DFT results

Within r2SCAN, MnFe (space group P6̄m2, #187) is found to have a calculated E_gap of 0.00 eV.
Within PBE, La₂NiTi₃O₁₀ (space group I4̄m2, #119) (biaxially strained by +3% in the (110) plane) is found to have a calculated E_gap of 0.00 eV.
Within GFN1-xTB (tight binding), GeSi3C3Sn (space group P3m1) (at 1.5 GPa) is found to have a calculated E_gap of 0.00 eV.
PbSi3CGe3 (space group R3m) (at 1.5 GPa) was studied in SCAN, where its calculated E_gap equals 0.00 eV.
Ba₂InSbSe₅ (space group Cmc2₁, #36) was studied in HSE06@PBE, where its calculated E_gap equals 1.35 eV. When it is measured, the band gap is 1.92 eV (powder).
SrCaGa₂H₂F₈ (space group I4/mmm, #139) was studied in PBE0@PBE, where its calculated E_gap equals 7.18 eV.
TaNbO5 (space group Pm) (-1% biaxial strain in the (010) plane) was studied in HSE06@PBE, where its calculated E_gap equals 3.56 eV.
Within PBEsol, MnCoNi₂ (space group Pmmm, #47) (-2% strain applied along the [100] axis) is found to have a calculated E_gap of 0.00 eV.
Within HSE06, CdP₄ (space group P2₁/c, #14) (+2.25% strain applied along the [001] axis) is found to have a calculated E_gap of 0.97 eV. Measurements on unstrained CdP4 (P21/c) find a band gap of 0.91 eV.
Y2Sc3Al2N7 (space group R3m) was studied in PBE (remark: doubtful: so small a gap may close between the k-points), where its calculated E_gap equals 0.04 eV.
Within LDA, Sn₂Pb₂SSe₃ (space group Pm, #6) is found to have a calculated E_gap of 0.61 eV.
Ba4AlFeNb2O12 (space group Amm2) was studied in HSE06, where its calculated E_gap equals 2.08 eV.
Within PBE0@PBE, Ag₂YInTe₄ (space group I4̄, #82) is found to have a calculated E_gap of 2.57 eV.
MoRu₂Al (space group Fm3̄m, #225) (cell parameters taken from TaRu₂Al) was studied in r2SCAN, where its calculated E_gap equals 0.00 eV.
Within r2SCAN+SOC, Rb₂Mg₂SbBi (space group P4mm, #99) (cell parameters taken from K₂Mg₂SbBi) is found to have a calculated E_gap of 0.94 eV.
spinel ZnIn₂O₄ (space group Fd3̄m, #227) (ε = +2.4% along [001], all other strain components zero) was studied in HSE06@PBE, where its calculated E_gap equals 2.49 eV.
Within PBEsol, ZrPt₂NiGe₄ (space group Pm, #6) (+2% strain applied along the [010] axis) is found to have a calculated E_gap of 0.00 eV.
Within MS2, GaS (space group R3m) (on the lattice of GaSe) is found to have a calculated E_gap of 1.25 eV. As measured, GaS (3-layer polytype, R3m) has a band gap of 2.53 eV (nanostructure, optical).
Within PBE, Sr₂RuPbO₆ (space group I4/m, #87) (cell parameters taken from Sr₂RuSnO₆) is found to have a calculated E_gap of 0.00 eV.
Within rSCAN, monoclinic ZrO₂ (biaxially strained by +1.5% in the (001) plane) is found to have a calculated E_gap of 3.99 eV. Experiment gives unstrained ZrO2 (P21/c) a band gap of 5.5 eV.
Within PBEsol, anatase-type SnO₂ is found to have a calculated E_gap of 1.61 eV. In the lab, SnO2 (P42/mnm) shows a band gap of 3.6 eV (300 K, optical).
SnHf5N8 (space group R-3m) was studied in GLLB-SC, where its calculated E_gap equals 3.08 eV.
Within r2SCAN, Na₂Se (space group P6₃/mmc, #194) is found to have a calculated E_gap of 1.87 eV.
2H-CrSe₂ was studied in rev-vdW-DF2, where its calculated E_gap equals 0.54 eV. In experiments on CrSe2 (1H (trigonal prismatic) monolayer, P63/mmc), the band gap is 0.75 eV (monolayer, film, nanostructure, scanning tunneling spectroscopy).
Within HSE06@PBE, Sr₂SnZrO₆ (space group Pmm2, #25) is found to have a calculated E_gap of 4.37 eV.
Within optB88-vdW, Ni4SiGe3 (space group Cm) (-1.6% uniaxial strain along [100]) is found to have a calculated E_gap of 0.00 eV.
Within HSE06@PBE, Na₂Zn₂O₃ (space group P2₁/c, #14) (biaxially strained by -2.4% in the (100) plane) is found to have a calculated E_gap of 2.87 eV.
LaBiIn2O6 (space group P-3m1) was studied in revPBE, where its calculated E_gap equals 1.60 eV.
Within PBEsol, h-BN-type MgO (at 4 gigapascals) is found to have a calculated E_gap of 3.42 eV. When MgO (rocksalt, Fm-3m) at ambient pressure is measured, the band gap is 7.5 eV (direct).
A free-standing 2D crystal of In₃TeSeS was studied in HSE06@PBE, where its calculated E_gap equals 2.15 eV.
Within PBE0@PBE, a sheet of ZnTeMoO6 is found to have a calculated E_gap of 5.19 eV.
Within optB86b-vdW, TiNi (space group P4/nmm, #129) (+3% equibiaxial strain in (001), other strain components zero) is found to have a calculated E_gap of 0.00 eV. As measured, unstrained TiNi (austenite, Pm-3m) has a band gap of 0 eV (metallic, no gap).